{"formula": "triclinic SrCuSi2O6", "sg": "P-1", "xc": "DFT (r2SCAN)", "enthalpy of formation [eV/atom]": -2.67}
{"formula": "CuVO2", "sg": "C2/m", "xc": "DFT (r2SCAN)", "V/N [Å³ per atom]": 10.9}
{"formula": "orthorhombic NOCl", "sg": "Pnma", "xc": "HSE06+D3", "calculated smallest direct band-gap energy E_g,dir [eV]": 3.59, "density [g/cm3]": 1.79, "formation energy with respect to competing phases [meV atom⁻¹]": 167}
{"formula": "hexagonal Ti5Ge3", "sg": "P63/mcm", "xc": "DFT-PBE", "enthalpy of formation [eV/atom]": -0.70, "lab value": "formation enthalpy -558 kJ/mol (give or take 0.052, by the third law with an estimated entropy, at 298 K, by Knudsen effusion mass spectrometry)"}
{"formula": "K2MnCl4", "sg": "I212121", "xc": "r²SCAN+U", "enthalpy of formation [eV/atom]": -1.87}
{"formula": "monoclinic Sr2MnZrO6", "sg": "C2/m", "xc": "DFT (r2SCAN)", "enthalpy of formation [eV/atom]": -3.11}
{"formula": "CeIr2AlSi", "sg": "P4/nmm", "xc": "DFT-PBE", "enthalpy of formation [eV/atom]": -0.99}
{"formula": "triclinic CdCrO3(SO4)", "sg": "P-1", "xc": "DFT (r2SCAN)", "V/N [Å³ per atom]": 15.4}
{"formula": "monoclinic YTi2Te4", "sg": "C2/m", "xc": "DFT (r2SCAN)", "largest atomic magnetic moment [Bohr magnetons]": 1.18, "magnetic polarization J [T]": 0.00, "unsigned degree of spin polarisation at E_F [%]": 0.0, "energy change from FM to the most stable non-FM ordering [meV per magnetic atom]": -6}
{"formula": "cubic Rb2AgIrCl6", "sg": "Fm-3m", "xc": "DD-r²SCANH with spin-orbit coupling", "offset of the lowest direct gap above the band gap computed with DD-r²SCANH [eV]": 0.00}
{"formula": "NaTl2MnF6", "sg": "I4/mmm", "xc": "r²SCAN+U", "density [g/cm3]": 6.59, "formation energy with respect to competing phases [meV atom⁻¹]": -33}
{"formula": "monoclinic AlMoO4", "sg": "C2/m", "xc": "DFT (r2SCAN)", "K_0 [GPa]": 257}
{"formula": "L12 FeNi3", "xc": "DFT-PBE", "enthalpy of formation [eV/atom]": -0.09}
{"formula": "Cs3V2Br7", "sg": "Cmmm", "xc": "r²SCAN+U", "V/N [Å³ per atom]": 35.6}
{"formula": "monoclinic AgAl3Te5", "sg": "P21", "xc": "hybrid DFT (HSE06)", "calculated electronic band gap [eV]": 2.07}
{"formula": "FeCo6Ga", "sg": "P-6m2", "xc": "DFT (r2SCAN)", "enthalpy of formation [eV/atom]": 0.03}
{"formula": "trigonal La2O2(CN2)", "sg": "P-3m1", "xc": "DFT (r2SCAN)", "V/N [Å³ per atom]": 16.6}
{"formula": "monoclinic SbBrF2", "sg": "C2", "xc": "r²SCAN+D4", "V/N [Å³ per atom]": 22.1}
{"formula": "Zn2TcO4", "sg": "Imm2", "xc": "hybrid DFT (HSE06)", "bandgap calculated with the HSE06 hybrid functional [eV]": 2.83}
{"formula": "trigonal Ba3Ga4Ge2H4", "sg": "P3m1", "xc": "DFT (r2SCAN)", "enthalpy of formation [eV/atom]": -0.58}
{"formula": "rhombohedral LiNbN2", "sg": "R-3m", "xc": "TASK", "calculated TASK lowest direct band gap minus fundamental band gap [eV]": 0.40}
{"formula": "BiCoF6", "sg": "P-1", "xc": "hybrid DFT (HSE06)", "largest atomic magnetic moment [Bohr magnetons]": 3.20, "magnetic polarization J [T]": 0.35}
{"formula": "LaCO", "sg": "C2/m", "xc": "DFT (r2SCAN)", "total magnetic moment per atom [μB per atom]": 0.00}
{"formula": "cubic LiIrGa2", "sg": "Fm-3m", "xc": "DFT (r2SCAN)", "enthalpy of formation [eV/atom]": -0.53}